Computed values

| Crystal | Symmetry | System | Method | Remark | Result | lab value |
|---|---|---|---|---|---|---|
| zinc-blende aluminum nitride | - | (110) facet, 10.9 Å thick film | HSE06@PBE | - | computed band gap 3.79 eV | bulk AlN (zincblende, F-43m): band gap = 5.4 eV (298 K) |
| ordered Ge1.5Si3.5C | Cm | - | DFT (r2SCAN) | - | unit cell dimension a 15.79 Å; lattice constant b 3.596 Å; c-axis length 7.377 Å; density ρ 3.572 g/cc; nearest-neighbor distance averaged over all atoms 2.100 Å; β (conventional cell) 103.4 degrees | - |
| rock-salt lead(II) selenide | Fm-3m | (110) facet, 4.4 Å thick film | DFT (LDA) | - | computed band gap 1.46 eV | bulk PbSe (rocksalt, Fm-3m): band gap = 0.26 eV (direct) |
| In4AlGaSb6 | Pm | - | MACE-MPA-0 (machine-learned potential) | - | polycrystalline longitudinal sound velocity 3.639 km s⁻¹; vt (polycrystal) 1.922 km s⁻¹; Debye temperature (elastic) 197.6 K | - |
| orthorhombic osmium diboride | Pmmn | (100) facet, 8.6 Å thick film | MS2 | - | vacuum work function 5.08 eV | - |
| BiSbS3 | C2/m | sheet, 1-layer slab | PBEsol+D3 | - | VBM depth below vacuum 5.87 eV | - |
| ordered Na0.5Li0.5CuHf2Se5 | Amm2 | - | MACE-MPA-0+D3(BJ) (machine-learned potential) | - | GH 20.69 GPa; isotropic Young's modulus in the Voigt–Reuss–Hill (VRH) scheme 53.64 GPa; Γ-point frequency of the computational cell's topmost phonon branch 220.9 cm-1; polycrystalline Poisson's ratio ν (Hill average) 0.296; polycrystalline longitudinal sound velocity 3.171 km s⁻¹; vt (polycrystal) 1.707 km s⁻¹ | - |
| CaPt5 | P6/mmm | - | DFT (PBE) | doubtful: it includes the strain energy of another functional's geometry | E_f -0.52 eV per atom | - |
| corundum-type gallia | - | (0001) facet, 9.1 Å thick film | HSE06@PBE | - | VBM depth below vacuum 8.17 eV | - |
| cuprite (dicopper oxide) | - | - | PET-OMAD-S+D3(BJ) (machine-learned potential) | - | V/N 12.2 Å³ per atom | volume = 12.96 Å³/atom (diffraction) |
| germanium antimonide | Fm-3m | (001) facet, 14.3 Å thick film | optB88-vdW | doubtful: it includes the strain energy of another functional's geometry | γ_surf 0.47 J m⁻² | - |
| TaTiSi2 | P-6m2 | - | DFT (r2SCAN) | - | unit cell dimension a 2.925 Å; c-axis length 8.277 Å | - |